Task: estimate the GGA-PBEsol result for Zn4STe3 [No. 156].
Answer: heat of formation -0.44 eV/atom

Q: What does GGA-PBEsol give for In3Al4P4As3 [No. 160] (at 1.5 GPa)?
A: The CBM effective mass is 0.35 m₀.

Q: What does DFT-LDA give for CoAgSn6 [No. 148]?
A: The D(E) averaged from about 0.2 eV below to about 0.2 eV above EF is 0.495 states/eV per atom.

Q: What does r²SCAN give for Pd2Au3AgIn3 [No. 189] (at 2.5 GPa)?
A: The average volume per atom is 17.8 Å^3/atom.

Q: What does GGA-PBEsol give for RhNi3 [Pmmn] (remark: without LO-TO splitting)?
A: The maximum zone-center phonon frequency (no LO-TO splitting) is 284 cm⁻¹.

Task: estimate the HSE result for LaInS2 [No. 166] (-3% biaxial strain in the (0001) plane).
Answer: calculated lowest direct bandgap 2.510 eV, directionally averaged hole effective mass (harmonic mean) 0.343 m₀, strain energy per atom 13.48 meV/atom and mean in-plane stress σ∥ (positive = tensile) -2.401 GPa

Task: estimate the LDA (VWN) result for Sb3Se4 [No. 166].
Answer: D(E) averaged from about 0.2 eV below to about 0.2 eV above EF 0.422 states/eV per atom

Q: What does r²SCAN give for Ag3Cu5 [P2/m] (+1.5% biaxial strain in the (001) plane)?
A: The distance from Ag to its farthest first-shell neighbor is 2.833 Å and the strain along the (001) plane normal is -2.088 %.

Task: estimate the MVS result for SnGe3C2 [No. 156].
Answer: D(E) averaged from about 0.2 eV below to about 0.2 eV above EF 0.129 states/eV per atom

Task: estimate the HSE result for CeNi [No. 221] (remark: without LO-TO splitting).
Answer: maximum zone-center phonon frequency (no LO-TO splitting) 96 cm⁻¹

Task: estimate the GGA-PBEsol result for TlSnBi [No. 107].
Answer: theoretical density 10.14 g/cm³, average nearest-neighbor distance 3.275 Å, length of lattice vector a 3.754 Å, lattice constant c 12.36 Å and ⟨d⟩ from the Tl site to its 12 NNs 3.545 Å

Task: estimate the HSE result for Sr2CaCoS6 [P21/c].
Answer: magnetization M 0.10 μB per atom

Q: What does SCAN+rVV10 give for Li2SnGeSe4 [No. 8] (on the lattice of Li2SnGeS4)?
A: The calculated lowest direct bandgap is 1.342 eV.

Task: estimate the DFT-LDA result for plutonium antimonide [No. 225].
Answer: D(E) averaged from about 0.2 eV below to about 0.2 eV above EF 4.504 states/eV per atom, ⟨vF⟩ 0.625 10⁵ m/s, spin polarization near the Fermi level 97.70 %, highest spin moment of any atom 4.949 Bohr magnetons and relative total energy (Pm-3m phase taken as zero) -9.44 meV/atom
Experiment gives it an ordered moment of 0.63 μB (for Pu).

Q: What does TASK give for AgInGeS4 [I-4]?
A: The calculated lowest direct bandgap is 2.954 eV.

Task: estimate the PET-MAD-S 1.6+D3(BJ) (machine-learned potential) result for coesite (SiO2) [C2/c] (-1.6% uniaxial strain along [001]).
Answer: average volume per atom 11.2 Å^3/atom
Measurements on unstrained SiO2 (C2/c) find a volume of 11.39 Å³/atom (diffraction).